{"formula": "MoGe", "sg": "P213", "xc": "PBEsol", "E_form [eV per atom]": -0.20}
{"formula": "La3AuZn2", "case": "(110) film, about 8 Å thick, with Hg for the outermost Au", "xc": "r2SCAN", "near-Fermi-level density of states (DOS, window half-width ≈ 0.2 eV) [states/eV per atom]": 0.989}
{"formula": "Bi3Sb2S", "sg": "C2/m", "xc": "optB88-vdW", "near-Fermi-level density of states (DOS, window half-width ≈ 0.4 eV) [states/eV per atom]": 0.486}
{"formula": "HfS3", "sg": "P21/m", "xc": "PBE0", "calculated maximum gap around the Fermi energy [eV]": 2.559, "calculated energy of the lowest unoccupied state relative to the highest occupied state [eV]": 2.559, "observed": "band gap = 2.45 eV (monoclinic P2_1/m, single crystal, UV-VIS absorption)"}
{"formula": "ordered In0.5Al0.5P0.75Sb0.25", "sg": "R3m", "case": "As(Sb), 1 in 4", "xc": "r2SCAN", "ΔE_sub [eV]": -0.93}
{"formula": "Ti2Pt3Cu3", "sg": "R32", "case": "(10-10) slab, 4.0 Å film", "xc": "PET-OMat-S (machine-learned potential)", "specific surface energy [J m⁻²]": 1.62}
{"formula": "Ir5Sn7", "sg": "I4mm", "xc": "rev-vdW-DF2", "near-Fermi-level density of states (DOS, window half-width ≈ 0.4 eV) [states/eV per atom]": 0.395}
{"formula": "bcc Nb", "case": "Mn(Nb), 1 in 54", "xc": "r2SCAN", "remark": "doubtful", "ΔE_sub [eV]": 0.41}
{"formula": "Sc2Ni3Si", "sg": "P63/mmc", "xc": "PBEsol+DMFT", "largest long-lived d-shell local moment in the paramagnetic state [μ_B]": 0.045, "maximum instantaneous local moment of a d shell [μ_B]": 1.017, "mass enhancement factor": 1.170}
{"formula": "MgZr2", "sg": "C2/m", "case": "(10-11) surface, 13.7 Å film", "xc": "MGGAC", "near-Fermi-level density of states (DOS, window half-width ≈ 0.2 eV) [states/eV per atom]": 0.778}
{"formula": "Ti2Cu3Al", "sg": "P63/mmc", "case": "(10-10) surface, 12.8 Å film", "xc": "r2SCAN", "specific surface energy [J m⁻²]": 1.97}
{"formula": "Ir2NiGe4", "case": "(001) thin film, about 11 Å thick (on the ordered crystal's own axes)", "xc": "r2SCAN", "near-Fermi-level density of states (DOS, window half-width ≈ 0.2 eV) [states/eV per atom]": 0.478}